First-principles data

compound	symmetry	case	theory	result	lab value
CCl₃F₃Si	C2/m, monoclinic	-	rVV10	me* 1.98 m0	-
α-WO₃	P4/nmm, tetragonal	+4.5% shear strain between [100] and [001]	DFT (r2SCAN)	elastic strain energy 5.537 meV/atom; shear stress τ 2.791 GPa	-
MnAlGe	I4mm, tetragonal	-	SevenNet-0 (machine-learned potential)	cell volume per atom 13.4 Å³ per atom	MnAlGe (P4/nmm): volume 15.15 Å³/atom (diffraction)
monoclinic La₂Ti₂O₇	-	-	DFT (r2SCAN)	a-axis lattice constant 7.783 Å; lattice parameter b 5.562 Å; length of lattice vector c 13.08 Å; density 5.759 g/cm^3; mean nearest-neighbour (NN) spacing 1.977 Å; angle between the a and c axes of the conventional cell 98.58 degrees	a = 7.809, b = 5.546, c = 13.014 Å (powder diffraction, on the paper's own axes), density 5.6 g/cm³
Sc₂ZrIn	P4/mmm, tetragonal	-	DFT-PBEsol	lowest zone-center optical phonon frequency (negative if imaginary) 107.5 1/cm	-
IrSi	P21/c	-2.4% biaxial strain in the (001) plane	PET-OMat-S (machine-learned potential)	cell volume per atom 13.9 Å³ per atom	unstrained IrSi (Pnma): volume 13.99 Å³/atom (diffraction)
Ba₄NiAgO₈	Cmmm, orthorhombic	-1% uniaxial strain along [100]	PET-OMat-S (machine-learned potential)	cell volume per atom 16.1 Å³ per atom	-
Ga₂BP₂As	I4̄m2, tetragonal	on the lattice of Al2BP2As	DFT (r2SCAN)	C33 184.5 GPa; C44 77.53 GPa; ν_VRH 0.215; polycrystalline longitudinal sound velocity 6.489 km/s; transverse elastic wave velocity in the polycrystal 3.910 km/s; Debye temperature from elastic constants 490.5 K	-